With GGA-PBE, we obtain for MgZn3Cd2O6 (Cm) (+2% (100) biaxial strain) an average electron effective mass of 0.13 m_0.
With GGA-PBEsol, we obtain for silicon dioxide (SiO2) (P2_13) (uniaxial strain ε = -2.4% along [110]) (remark: doubtful) a direction-averaged hole mass mh (harmonic mean) of 2.463 m_0.
With GGA-PBEsol, we obtain for L12 ScPt3 (Pm-3m) (remark: without LO-TO splitting) a highest Γ-point phonon frequency of 235 cm-1.
With PBE0@PBE, we obtain for CaGa2ZrO6 (I-42m) (at 5 GPa) a theoretical E_gap of 5.44 eV.
With GGA-PBE, we obtain for Cs2AuCoF6 (Fm-3m) a theoretical Eg^dir of 0.536 eV.
With GGA-PBEsol, we obtain for fcc iridium a K0 of 386 GPa. As measured, it has a bulk modulus of 370.37 GPa (cubic, 298 K).
Calculations on NiAs-type molybdenum mononitride (uniaxial strain ε = -3% along [1-100]) with GGA-PBE yield a density of states within about 0.2 eV of the Fermi energy of 0.494 states/eV per atom, an average Fermi velocity of 6.667 10⁵ m/s, a strain energy per atom of 14.10 meV per atom and an applied uniaxial stress (σ > 0 for tension) of -15.16 GPa.
Calculations on CdSn2Se2Te (C2) with LDA (VWN) yield a theoretical E_gap of 0.00 eV.
Calculations on carobbiite (potassium fluoride) (P = 7.5 GPa) with r²SCAN yield an average electron effective mass of 0.53 m_0.
With GGA-PBE, we obtain for TaReMo2P4 (Pmm2) (-2% (001) biaxial strain) a density of states within about 0.2 eV of the Fermi energy of 0.346 states/eV per atom, a strain energy per atom of 16.21 meV per atom and an average in-plane stress (tensile positive) of -9.056 GPa.
With GGA-PBE, we obtain for delta-titanium dihydride (P = 4.5 GPa) an average volume per atom of 7.0 Å^3/atom. Experimentally, TiH2 (Fm-3m) at ambient pressure has a volume of 7.42 Å³/atom (diffraction).
With LDA, we obtain for SnGeTe2 (Pmn2_1) (+1.6% biaxial strain in (010), no Poisson relaxation) (remark: doubtful: the k-points may have missed a band edge, or a crossing of bands) a theoretical Eg^dir of 0.442 eV.
Calculations on aluminium niobate (AlNbO4) (P-4m2) with optB86b-vdW (remark: doubtful: it includes the strain energy of another functional's geometry) yield an E_f of -2.79 eV atom⁻¹.
Calculations on NiCu2Al5 (Pmm2) with EAM (force field) (remark: doubtful: it relaxed to a cell whose proportions differ from the given one's by over 8%) yield a K0 of 95 GPa.
Calculations on m-hafnia (uniaxial strain ε = -1.5% along [100]) with HSE06@PBE yield a theoretical E_gap of 5.81 eV. In the lab, unstrained HfO2 (monoclinic, P21/c) shows a band gap of 5.8 eV.
Calculations on Ta2MoSi6 (I4/mmm) with MACE-MPA-0 (machine-learned potential) yield a K0 of 210 GPa.
Calculations on Hf2TiTe6 (P-3m1) with PET-OMAD-S (machine-learned potential) (remark: doubtful: it includes the strain energy of another functional's geometry) yield an E_f of -0.78 eV atom⁻¹.
With r²SCAN, we obtain for HfTiSe4 (P2_1/m) (P21/m ordered phase, 25% dissimilar pairs) (remark: doubtful: it includes the strain energy of another functional's geometry) an E_f of -1.28 eV atom⁻¹.
Calculations on ScV2N2Br (P-6m2) with PET-OMat-S (machine-learned potential) yield a K0 of 117 GPa.
With r²SCAN, we obtain for Au2PdInSn4 (P2/m) (+0.75% (001) biaxial strain) a density of states within about 0.2 eV of the Fermi energy of 0.405 states/eV per atom, a strain energy per atom of 0.554 meV per atom and an average in-plane stress (tensile positive) of 0.603 GPa.
Calculations on SnNbGe2 (P-4m2) with GGA-PBEsol yield a density of states within about 0.2 eV of the Fermi energy of 0.763 states/eV per atom and an average Fermi velocity of 3.569 10⁵ m/s.
With MACE-MPA-0 (machine-learned potential), we obtain for sodium metasilicate (Na2SiO3) (Cmc2_1) an average volume per atom of 13.4 Å^3/atom. Experiment gives it a volume of 12.58 Å³/atom (diffraction).
Calculations on BiInNi2O6 (R3) with WC yield a density of states within about 0.2 eV of the Fermi energy of 0.477 states/eV per atom.
Calculations on In2GaAlO6 (P-6m2) (-4.5% biaxial strain in (0001), no Poisson relaxation) with GGA-PBE (remark: without LO-TO splitting) yield a highest Γ-point phonon frequency of 757 cm-1.
Calculations on Mg2HfGeO6 (R3) (+2.25% biaxial strain in (0001), no Poisson relaxation) with HSE06@PBE yield a theoretical E_gap of 4.96 eV.
With rigid-ion Morse (force field), we obtain for BST50 (BaSrTi2O6) (Imm2) (-0.75% (001) biaxial strain) (remark: doubtful) a strain energy per atom of 1.554 meV per atom and an average in-plane stress (tensile positive) of -2.697 GPa.
With PET-OMAD-S (machine-learned potential), we obtain for HfTi3C2N2 (Pmm2) (uniaxial strain ε = -3% along [010]) a strain energy per atom of 17.71 meV per atom and an applied uniaxial stress (σ > 0 for tension) of -19.61 GPa.
Calculations on Pt3Se4Te2 (P3m1) with GGA-PBE yield a density of states within about 0.2 eV of the Fermi energy of 0.298 states/eV per atom.
With optB88-vdW, we obtain for PbZnSiS4 (R3m) (P = 4.5 GPa) a density of states within about 0.2 eV of the Fermi energy of 0.310 states/eV per atom.
With r²SCAN, we obtain for AgTiV2O6 (Cm) (remark: doubtful: it includes the strain energy of another functional's geometry) an E_f of -2.42 eV atom⁻¹.
Calculations on trigonal tellurium with r2SCAN+D3(BJ) (remark: doubtful: the gap is so narrow that the bands may be inverted) yield a direction-averaged hole mass mh (harmonic mean) of 0.120 m_0. In the lab, Te (P3121) shows a hole mass of 0.19 m_e (density-of-states).
With GGA-PBE, we obtain for ZrTa3Si4 (Pmm2) (remark: doubtful: it includes the strain energy of another functional's geometry) an E_f of -0.30 eV atom⁻¹.